Calculated properties

| Crystal | Symmetry | Case | experiment | Method | Remark | Result |
|---|---|---|---|---|---|---|
| K$_{2}$Zr$_{2}$O$_{5}$ | C2/m | - | - | TPSS | - | formation energy -2.80 eV/atom |
| Ag$_{3}$InSe$_{2}$ | R32 | - | - | DFT (r2SCAN) | - | volume 22.3 Å³/atom |
| K2Au4AsP | C2 | C2 order | - | DFT (PBEsol) | - | volume 31.0 Å³/atom |
| Mg$_{4}$NiRhPt$_{2}$Sb$_{4}$ | I222 | - | - | DFT (PBEsol) | - | density 8.072 g/cm³; mean distance to the nearest neighbour 2.671 Å; lattice constant a 6.102 Å; lattice constant b 6.188 Å; lattice constant c 12.38 Å; mean distance from the Pt site to its 12 nearest neighbours 2.861 Å |
| CdSbAs | P3m1 | - | - | hybrid DFT (HSE06) | - | formation energy 0.07 eV/atom |
| RhCu$_{4}$Al$_{5}$ | C2/m | - | - | MS0 | - | density of states within about 0.2 eV of the Fermi level 0.269 states/eV per atom |
| CuCPS | R3m | - | - | DFT (PBEsol) | - | volume 19.2 Å³/atom |
| BeNa2GeS4 | I-4, no. 82 | on the lattice of BeAg2GeS4 | - | DFT (PBEsol) | - | hole mass (harmonic mean over directions) 1.796 m_e; median energy of the optical transitions 6.509 eV |
| LaV2O6 | C2/m | +3% biaxial strain in the (010) plane, other dimensions held | - | hybrid DFT (HSE06) | - | largest spin moment on one atom 0.577 μB |
| SrH$_{2}$ | P6$_{3}$/mmc | - | - | hybrid DFT (HSE06) | - | computed smallest direct gap 3.955 eV |
| CoAg$_{7}$ | I4/mmm | - | - | EAM (force field) | - | bulk modulus 114 GPa |
| Pr$_{2}$Fe$_{2}$O$_{3}$Se$_{2}$ | I4/mmm | (001) plane strained biaxially by +1.5% | - | DFT (r2SCAN) | - | density of states within about 0.2 eV of the Fermi level 0.399 states/eV per atom; spin polarisation near the Fermi level -16.17 %; largest spin moment on one atom 3.530 μB; energy relative to the unstrained cell 4.328 meV/atom; mean in-plane stress, positive in tension 2.826 GPa |
| CrNi8 | I4/mmm | - | - | PET-OMat-S (machine-learned potential) | - | formation energy -0.01 eV/atom |
| Cd4SSe3 | Pmm2 | - | - | Stillinger-Weber (force field) | - | volume 26.9 Å³/atom |
| 14H-SiC | - | - | SiC (3C, F-43m): formation enthalpy = -62.7 kJ/mol (298 K) | PET-OMat-S (machine-learned potential) | - | formation energy -0.26 eV/atom |
| SnClI | Pnma | - | - | vdW-DF2 | - | hole mass (harmonic mean over directions) 0.998 m_e; shear modulus (Hill average) 6.25 GPa; Young's modulus (Hill average) 15.98 GPa; Poisson's ratio (Hill average) 0.279 |
| Ca$_{4}$SnGeS$_{6}$ | C2/m | - | - | revTPSS | doubtful | electron effective mass 0.20 m_e |
| ZnIn$_{2}$O$_{4}$ | - | atomically thin sheet | - | DFT (PBEsol) | - | mean distance to the nearest neighbour 2.040 Å; height between the outermost atoms 7.198 Å; lattice constant a 3.352 Å; mean distance from the O site to its first shell of neighbours 2.053 Å |
| WSi | P2$_{1}$3 | ε_[111] = +1.5%, uniaxial | - | hybrid DFT (HSE06) | - | density of states within about 0.2 eV of the Fermi level 0.395 states/eV per atom |
| Pb$_{5}$SnSe$_{6}$ | P$\bar{3}$m1 | +3% axial strain along [0001] at fixed cross-section | - | hybrid DFT (HSE06) | - | computed band gap 0.51 eV |
| Pb$_{3}$SSe$_{2}$ | C2/m | ordered Immm structure | - | DFT (r2SCAN) | - | energy relative to the C2/c order 0.170 meV/atom |
| SrPbTeO$_{6}$ | P312 | - | - | MACE-MPA-0 (machine-learned potential) | - | shear modulus (Hill average) 37.75 GPa; Young's modulus (Hill average) 97.71 GPa; elastic constant C11 179.5 GPa; elastic constant C12 96.74 GPa; elastic constant C13 34.72 GPa; elastic constant C33 91.12 GPa |
| InSeBr | P3m1 | - | - | HSEsol | - | onset of strong absorption (10 per μm) 3.126 eV; reflectance at 589 nm 19.93 %; refractive index at 589 nm 2.613; extinction coefficient at 589 nm 0.000; refractive index at 193 nm 2.456; extinction coefficient at 193 nm 2.008 |
| Zr$_{12}$AlGaO$_{2}$ | R$\bar{3}$ | - | - | DFT (PBEsol) | - | volume 19.1 Å³/atom |
| LaAgZn$_{2}$Si | Imm2 | - | - | mBEEF | - | density of states within about 0.2 eV of the Fermi level 0.359 states/eV per atom |
| ScInSi$_{2}$O$_{7}$ | Imma | (001) plane strained biaxially by -1% | - | DFT (PBEsol) | - | hole mass (harmonic mean over directions) 1.101 m_e; energy relative to the unstrained cell 3.405 meV/atom; mean in-plane stress, positive in tension -5.482 GPa |
| FeCoPd$_{4}$Pt$_{10}$ | C2/m | - | - | PET-OMat-S (machine-learned potential) | - | volume 15.4 Å³/atom |
| ZrFeRhTl | F$\bar{4}$3m | - | - | DFT (PBEsol) | - | volume 16.1 Å³/atom |
| Mg$_{2}$ZrTiO$_{6}$ | R3 | (11$\bar{2}$0) plane strained biaxially by +1% | - | DFT (r2SCAN) | - | onset of strong absorption (10 per μm) 4.198 eV; reflectance at 589 nm 13.93 %; refractive index at 589 nm 2.191; extinction coefficient at 589 nm 0.000; refractive index at 193 nm 2.299; extinction coefficient at 193 nm 1.111 |
| Ca$_{2}$Au$_{2}$Ga$_{3}$Al | Cm | under an applied pressure of 4 GPa | - | DFT (r2SCAN) | - | lattice constant a 10.16 Å; lattice constant b 4.417 Å; lattice constant c 6.672 Å; density 7.878 g/cm³; mean distance to the nearest neighbour 2.691 Å; shortest distance from Au to its first shell of neighbours 2.611 Å |
| USn3 | Pm-3m | - | volume = 24.38 Å³/atom (diffraction) | DFT (PBEsol) | not the ground state | volume 23.4 Å³/atom |
| ordered Hf$_{0.25}$Zr$_{0.75}$Si$_{2}$ | Pm | - | - | PET-MAD-S 1.6 (machine-learned potential) | - | volume 16.6 Å³/atom |